Benchmark for Ba3Pb2(BO3)3Cl (C2221)

### Volume
| source | value | notes |
|---|---|---|
| r2SCAN+rVV10 | 16.36 Å³/atom | calculated |
| r2SCAN | 16.7 Å³/atom | calculated |
| experiment | 16.68 Å³/atom | 296 K, diffraction |